With PET-MAD-S 1.6 (machine-learned potential), we obtain for ordered AlAs0.5Sb0.5 (R3m) (+1% strain along the [11-20] axis, no transverse cell relaxation) a strain energy per atom of 0.886 meV/atom and a stress along the uniaxial loading direction (positive for tension) of 1.050 GPa.

With r²SCAN, we obtain for NiPt (R-3m) (+2.25% biaxial (10-10) strain at constant perpendicular cell length) a lowest zone-center optical phonon frequency (negative if imaginary) of 115.1 1/cm.

Calculations on Pd5PtGe3 (Amm2) with PBEsol yield a V/N of 14.8 Å^3/atom.

Calculations on ScGaZnO4 (R3m) with DSH yield a calculated lowest direct band-gap energy E_dir of 5.590 eV.

Calculations on cadmium pyroantimonate (C2/m) with PBEsol yield a lowest zone-center optical phonon frequency (negative if imaginary) of 69.58 1/cm, an average ε∞ of 4.300 and a directionally averaged long-wavelength refractive index of 2.074.

Calculations on NaCuAl2Se4 (I-4) with PBEsol yield an isotropic shear modulus μ (Hill approximation) of 15.23 GPa, a Hill Young's modulus EH of 41.74 GPa, an elastic tensor component C11 of 71.98 GPa, an elastic tensor component C12 of 44.61 GPa and an elastic tensor component C13 of 47.11 GPa.

With PBEsol, we obtain for Pb5GeTe6 (C2/m) (remark: doubtful) an average ε∞ of 34.63 and a directionally averaged long-wavelength refractive index of 5.885.

With SevenNet-l3i5+D3(BJ) (machine-learned potential), we obtain for BiSbOS2 (P4/nmm) (+3% biaxial (001) strain at constant perpendicular cell length) a lowest zone-center optical phonon frequency (negative if imaginary) of -128.8 1/cm.

Calculations on BaNiSn2 (R-3m) with r²SCAN yield a V/N of 27.1 Å^3/atom.

Calculations on AgNO3 (R-3c) with r²SCAN+D4 yield an average ε∞ of 3.476, a directionally averaged long-wavelength refractive index of 1.865 and a birefringence n∥ − n⊥ relative to the optic axis of -0.383. In experiments on AgNO3 (Pbca), the refractive index is 1.744 (293 K).

With r²SCAN, we obtain for Li2InGaSe2Te2 (C2) a CBM effective mass of 0.26 m0.

Calculations on zinc-blende CdTe (F-43m) (+3% uniaxial strain along [110]) with r²SCAN (remark: without LO-TO splitting) yield a top zone-centre optical mode of 136 1/cm. In the lab, unstrained CdTe (F-43m) shows a highest zone-centre phonon of 141 cm⁻¹ (Raman scattering).

Calculations on AlVO4 (Cmcm) with r²SCAN0 yield a calculated band gap of 5.73 eV.

Calculations on Ba3La (Pmm2) with PBEsol yield a crystal density of 4.687 g/cm^3, an average nearest-neighbour interatomic distance of 4.005 Å, an a-axis length of 4.033 Å, a b of 6.623 Å, a c-axis lattice parameter of 7.306 Å and an average of the 12 shortest interatomic distances from the La site of 4.090 Å.

With HISS, we obtain for Ir3Cu (P4/mmm) a V/N of 13.4 Å^3/atom.

Calculations on LiTlMoF6 (P312) with PET-OMat-S (machine-learned potential) (remark: without LO-TO splitting) yield a top zone-centre optical mode of 555 1/cm.

Calculations on pyrochlore scandium disilicate (Fd-3m) (at p = 2 GPa) with MS0 yield a V/N of 9.1 Å^3/atom. In experiments on Sc2Si2O7 (C2/m) at ambient pressure, the volume is 11.47 Å³/atom (diffraction).

Calculations on YRhH6 (R-3m) (on the lattice of LaRhH6) with HSE06 yield a calculated lowest direct band-gap energy E_dir of 3.053 eV.

With r²SCAN, we obtain for Al2Se5 (I4/m) (+2% uniaxial strain along [100]) (remark: without LO-TO splitting) a top zone-centre optical mode of 417 1/cm.

With r²SCAN, we obtain for BaNiGa (P63/mmc) a crystal density of 5.830 g/cm^3, an average nearest-neighbour interatomic distance of 2.766 Å, an a-axis length of 4.173 Å, a c-axis lattice parameter of 10.04 Å and an average of the 3 shortest interatomic distances from the Ga site of 2.409 Å.

Calculations on Ag2Sn (P-1) with SOGGA11 yield a DOS within ~0.4 eV of EF of 0.321 states/eV per atom.

Calculations on VTiSiGe3 (C2) with PBEsol yield a V/N of 14.4 Å^3/atom.

With PBEsol, we obtain for Ca2HgSSe2 (Cmc21) an incompressibility of 43 GPa.

With PBEsol, we obtain for TaOsFeZn (Imm2) a net spin moment of 0.19 Bohr magnetons per atom.